Simulation summary

formula  symmetry  system  functional  remark  result  measured
MgZnTe2  Cm  -  DFT-PBE  -  theoretical max. energy gap near EF 1.591 eV; theoretical ε(lowest unoccupied) − ε(highest occupied) 1.591 eV  -
YSc2N3  I4/mmm, no. 139  C substitutional on N (next to 5 Sc and 1 Y), 1 in every 15 substituted  DFT-HSE06  doubtful: the run may have ended in a false, metastable or unconverged electronic or spin state  theoretical max. energy gap near EF 0.543 eV; theoretical ε(lowest unoccupied) − ε(highest occupied) 0.000 eV; M_tot per cell 0.250 Bohr magnetons; maximum local spin moment 0.092 Bohr magnetons  -
Ge3Si  P-1, no. 2  neutral Si-on-Ge antisite defect (next to 2 Ge and 2 Si), periodic cell with 32 atoms  PBE0@PBE  -  theoretical max. energy gap near EF 1.575 eV; theoretical ε(lowest unoccupied) − ε(highest occupied) 1.575 eV  -
titanium dioxide (TiO2)  P3_121, no. 152  P substitutional on O, 1 in every 18 substituted  PBE0  doubtful  theoretical max. energy gap near EF 2.616 eV  TiO2 (TiO2(B)): band gap = 3.0 eV (n-type)
Cd5HgS6  Cm, no. 8  neutral Cd vacancy defect (site 3 of 5), periodic cell with 24 atoms  DFT-PBE  -  theoretical max. energy gap near EF 0.996 eV; theoretical ε(lowest unoccupied) − ε(highest occupied) 0.000 eV  -
Sc2In2AlN5  C2/m, no. 12  neutral Al-on-In antisite defect, periodic cell with 30 atoms  DFT-r2SCAN  -  theoretical max. energy gap near EF 1.974 eV; theoretical ε(lowest unoccupied) − ε(highest occupied) 1.974 eV  -
HgBrI  P-4m2, no. 115  Te substitutional on Br, 25% Te doping  HSE06@PBE  doubtful  theoretical max. energy gap near EF 0.698 eV  undoped HgBrI (alloy, Cmc21): band gap = 2.7 eV (approximate absorption edge from UV-vis diffuse reflectance)
YGa2N3  P3m1, no. 156  neutral Ga vacancy defect (site 1 of 2), periodic cell with 24 atoms  DFT-HSE06  doubtful  theoretical max. energy gap near EF 1.259 eV  -
sodium yttrium fluoride (NaYF4)  R-3m, no. 166  O substitutional on F (10-fold site), 25% O doping  DFT-PBE  -  theoretical max. energy gap near EF 5.551 eV; theoretical ε(lowest unoccupied) − ε(highest occupied) 0.409 eV  -
germanium nitride (Ge3N4)  I-43d, no. 220  neutral N vacancy defect, periodic cell with 28 atoms  PBE0  -  theoretical max. energy gap near EF 1.957 eV; theoretical ε(lowest unoccupied) − ε(highest occupied) 0.000 eV  -
KLiBi2O6  R3  neutral Li-on-Bi antisite (site 2 of 2), 30-atom cell  DFT-PBE  -  theoretical max. energy gap near EF 1.008 eV; theoretical ε(lowest unoccupied) − ε(highest occupied) 0.000 eV  -
Ga2AlN3  I-4m2  Ge substituting for N (next to 4 Ga), 1 in 15  DFT-PBEsol  -  theoretical max. energy gap near EF 0.968 eV; theoretical ε(lowest unoccupied) − ε(highest occupied) 0.000 eV  Ga2AlN3 (alloy, P63mc): band gap = 4.09 eV (film, photoluminescence peak)
Mg4ZnO5  R-3m, no. 166  -  DFT-HSE06  -  theoretical max. energy gap near EF 5.263 eV; theoretical ε(lowest unoccupied) − ε(highest occupied) 5.263 eV  -
Tl4GeSnF12  P-3m1  neutral Tl interstitial, 36-atom cell  DFT (LDA)  -  theoretical max. energy gap near EF 1.618 eV; theoretical ε(lowest unoccupied) − ε(highest occupied) 0.000 eV  -
ScGa3O6  Cm, no. 8  neutral O vacancy defect (next to 2 Ga and 1 Sc), periodic cell with 30 atoms  DFT-HSE06  -  theoretical max. energy gap near EF 2.624 eV; theoretical ε(lowest unoccupied) − ε(highest occupied) 2.624 eV  -
MoSSe  P-6m2, no. 187  -  DFT-PBE  -  theoretical max. energy gap near EF 0.649 eV; theoretical ε(lowest unoccupied) − ε(highest occupied) 0.649 eV  MoSSe (P3m1): band gap = 1.96 eV (film, 1 layer, 13 K, scanning tunnelling spectroscopy)
CdZnTe2  P3m1, no. 156  -  HSE06@PBE  -  theoretical max. energy gap near EF 1.542 eV; theoretical ε(lowest unoccupied) − ε(highest occupied) 1.542 eV  -
BaZrO3  Cmmm  neutral O vacancy (site 1 of 2), under +1.2% of biaxial strain in the (110) plane, 30-atom cell  rev-vdW-DF2  -  theoretical max. energy gap near EF 2.739 eV; theoretical ε(lowest unoccupied) − ε(highest occupied) 0.000 eV  undoped BaZrO3 (cubic perovskite, Pm-3m): band gap = 5.33 eV
CaZnC2O6  R-3, no. 148  B substitutional on C, 1 in every 8 substituted  DFT-PBEsol  -  theoretical max. energy gap near EF 3.986 eV; theoretical ε(lowest unoccupied) − ε(highest occupied) 0.000 eV  -
GeSi2N4  Cc, no. 9  -  DFT-HSE06  -  theoretical max. energy gap near EF 4.775 eV; theoretical ε(lowest unoccupied) − ε(highest occupied) 4.775 eV  -
SnGeSi4N8  Pm  -  DFT-r2SCAN  -  theoretical max. energy gap near EF 3.270 eV; theoretical ε(lowest unoccupied) − ε(highest occupied) 3.270 eV  -
KRbAgAlF6  F-43m  neutral F vacancy, 40-atom cell  r2SCAN0  -  theoretical max. energy gap near EF 3.021 eV; theoretical ε(lowest unoccupied) − ε(highest occupied) 2.512 eV; M_tot per cell 1 Bohr magnetons; maximum local spin moment 0.152 Bohr magnetons  -
LiH  I4/mmm  Pb substituting for Li, under -1% of biaxial strain in the (001) plane, 1 in 27  DFT-PBEsol  -  theoretical max. energy gap near EF 0.616 eV; theoretical ε(lowest unoccupied) − ε(highest occupied) 0.000 eV  -
In2AlSbAs2  I-4m2, no. 119  (001) biaxial strain ε∥ = -3%, ordered-cell indexing  mBJ  -  theoretical max. energy gap near EF 0.601 eV; theoretical ε(lowest unoccupied) − ε(highest occupied) 0.601 eV  -